1. cubic zirconium platinum germanide ZrPtGe [F-43m]: DFT (PBEsol) (remark: without LO-TO splitting) highest phonon wavenumber at q = 0 (without LO–TO splitting) 213 cm-1
2. 2H-SnS2 [P-3m1], +1% biaxial strain in the (0001) plane: PET-OMat-S+D3(BJ) (machine-learned potential) (remark: without LO-TO splitting) highest phonon wavenumber at q = 0 (without LO–TO splitting) 329 cm-1; vs lab value: unstrained SnS2 (P-3m1): highest zone-centre phonon 339 cm⁻¹ (single crystal, room-temperature far-infrared reflectivity)
3. hexagonal MgPt intermetallic [P-6m2]: PET-OMAD-S (machine-learned potential) (remark: without LO-TO splitting) highest phonon wavenumber at q = 0 (without LO–TO splitting) 306 cm-1
4. zinc-blende AlP [F-43m]: DFT (PBEsol) (remark: without LO-TO splitting) highest phonon wavenumber at q = 0 (without LO–TO splitting) 435 cm-1; vs lab value: zone-centre TO phonon 54.62 meV (zincblende, 300 K)
5. YAlN2 [P3m1]: DFT-LDA (remark: without LO-TO splitting) highest phonon wavenumber at q = 0 (without LO–TO splitting) 722 cm-1
6. tetragonal Ti2VC2N [I4mm]: PET-OMat-S (machine-learned potential) (remark: without LO-TO splitting) highest phonon wavenumber at q = 0 (without LO–TO splitting) 656 cm-1
7. trigonal CoCuAl3 intermetallic [P3m1]: SevenNet-0 (machine-learned potential) (remark: without LO-TO splitting) highest phonon wavenumber at q = 0 (without LO–TO splitting) 320 cm-1
8. fluorite-type SrF2, biaxially strained by -0.8% in the (001) plane: PET-OMat-S (machine-learned potential) (remark: without LO-TO splitting) highest phonon wavenumber at q = 0 (without LO–TO splitting) 279 cm-1; vs lab value: unstrained SrF2 (fluorite, Fm-3m): highest zone-centre phonon 383 cm⁻¹ (300 K)
9. 2H-CuInO2 [P63/mmc]: PET-OMAD-S (machine-learned potential) (remark: without LO-TO splitting) highest phonon wavenumber at q = 0 (without LO–TO splitting) 705 cm-1; vs lab value: CuInO2 (3-layer polytype, R-3m): highest zone-centre phonon 678 cm⁻¹ (powder, Raman)
10. fluorite-type CoSi2 [Fm-3m], +1.5% uniaxial strain along [001], other dimensions held: r2SCAN meta-GGA (remark: without LO-TO splitting) highest phonon wavenumber at q = 0 (without LO–TO splitting) 338 cm-1
11. beta-Sn, biaxially strained by +2.4% in the (001) plane: PET-OMAD-S (machine-learned potential) (remark: without LO-TO splitting) highest phonon wavenumber at q = 0 (without LO–TO splitting) 112 cm-1; vs lab value: unstrained Sn (β-Sn, I41/amd): highest zone-centre phonon 132.5 cm⁻¹ (Γ5 mode, neutron scattering)
12. hexagonal NbB2, -1% uniaxial strain parallel to [0001]: MACE-MPA-0 (machine-learned potential) (remark: without LO-TO splitting) highest phonon wavenumber at q = 0 (without LO–TO splitting) 748 cm-1
13. KTaO3 [Pm-3m]: DFT (PBEsol) (remark: without LO-TO splitting) highest phonon wavenumber at q = 0 (without LO–TO splitting) 533 cm-1; vs lab value: highest zone-centre phonon 543 cm⁻¹ (powder, 300 K, infrared reflectivity)
14. sellaite (MgF2): DFT (PBEsol) (remark: without LO-TO splitting) highest phonon wavenumber at q = 0 (without LO–TO splitting) 501 cm-1; vs lab value: highest zone-centre phonon 515 cm⁻¹ (polarized Raman scattering at room temperature)
15. Cd2SSe [P-4m2], -1% uniaxial strain along [001]: DFT (PBEsol) (remark: without LO-TO splitting) highest phonon wavenumber at q = 0 (without LO–TO splitting) 253 cm-1
16. B1 ZrC, biaxially strained by +3% in the (001) plane: PET-OMAD-S (machine-learned potential) (remark: without LO-TO splitting) highest phonon wavenumber at q = 0 (without LO–TO splitting) 453 cm-1; vs lab value: unstrained ZrC (Fm-3m): zone-centre TO phonon 13 THz (zone-centre optical mode, TO and LO not distinguished)
17. tetragonal calcium zinc arsenide Ca2ZnAs2 [I4/mmm]: PBEsol+D3(BJ) (remark: without LO-TO splitting) highest phonon wavenumber at q = 0 (without LO–TO splitting) 345 cm-1
18. tetragonal strontium palladium germanide SrPd2Ge2 [I4/mmm]: DFT (PBEsol) (remark: without LO-TO splitting) highest phonon wavenumber at q = 0 (without LO–TO splitting) 203 cm-1
19. cubic ordered In0.25Al0.75As [P-43m]: DFT (PBEsol) (remark: without LO-TO splitting) highest phonon wavenumber at q = 0 (without LO–TO splitting) 360 cm-1
20. orthorhombic CaSn intermetallic [Cmcm]: PET-OMAD-S (machine-learned potential) (remark: without LO-TO splitting) highest phonon wavenumber at q = 0 (without LO–TO splitting) 181 cm-1
21. CsCl-type RhAl, under an applied pressure of 3 GPa: DFT (PBEsol) (remark: without LO-TO splitting) highest phonon wavenumber at q = 0 (without LO–TO splitting) 299 cm-1
22. CsNaS [P4/nmm], at 1 GPa: DFT (PBEsol) (remark: without LO-TO splitting) highest phonon wavenumber at q = 0 (without LO–TO splitting) 225 cm-1
23. rocksalt NaCl, biaxially strained by +0.75% in the (001) plane: DFT-LDA (remark: without LO-TO splitting) highest phonon wavenumber at q = 0 (without LO–TO splitting) 200 cm-1; vs lab value: NaCl (Fm-3m): highest zone-centre phonon 164 cm⁻¹ (film, far-infrared transmission)
24. YGaN2 [P3m1]: DFT (PBEsol) (remark: without LO-TO splitting) highest phonon wavenumber at q = 0 (without LO–TO splitting) 629 cm-1
25. tetragonal TiNb2Al intermetallic [P4/mmm]: PET-OMAD-S (machine-learned potential) (remark: without LO-TO splitting) highest phonon wavenumber at q = 0 (without LO–TO splitting) 295 cm-1
26. CaF2-type NiSi2: PET-OMAD-S (machine-learned potential) (remark: without LO-TO splitting) highest phonon wavenumber at q = 0 (without LO–TO splitting) 316 cm-1
27. B1 NaF: PET-OMAD-S (machine-learned potential) (remark: without LO-TO splitting) highest phonon wavenumber at q = 0 (without LO–TO splitting) 236 cm-1; vs lab value: highest zone-centre phonon 250.5 cm⁻¹
28. B2 RuZr: DFT (PBE) (remark: without LO-TO splitting) highest phonon wavenumber at q = 0 (without LO–TO splitting) 182 cm-1
29. tetragonal AlBP2 [P-4m2], biaxially strained by -0.75% in the (110) plane: DFT-LDA (remark: without LO-TO splitting) highest phonon wavenumber at q = 0 (without LO–TO splitting) 685 cm-1
30. rhombohedral potassium mercury phosphide K4HgP2 [R-3m]: PET-OMAD-S (machine-learned potential) (remark: without LO-TO splitting) highest phonon wavenumber at q = 0 (without LO–TO splitting) 327 cm-1; vs lab value: highest zone-centre phonon 341 cm⁻¹ (powder, far-infrared absorption)
31. cubic C [Fd-3m], under an applied pressure of 12 GPa: DFT (PBE) (remark: without LO-TO splitting) highest phonon wavenumber at q = 0 (without LO–TO splitting) 1327 cm-1; vs lab value: C (diamond, Fd-3m) at ambient pressure: highest zone-centre phonon 1332 cm⁻¹ (single crystal, Raman)
32. YTaO4 [I-4m2]: DFT (PBEsol) (remark: without LO-TO splitting) highest phonon wavenumber at q = 0 (without LO–TO splitting) 708 cm-1; vs lab value: YTaO4 (M fergusonite (monoclinic)): highest zone-centre phonon 825 cm⁻¹ (Raman-active modes only, Raman spectroscopy)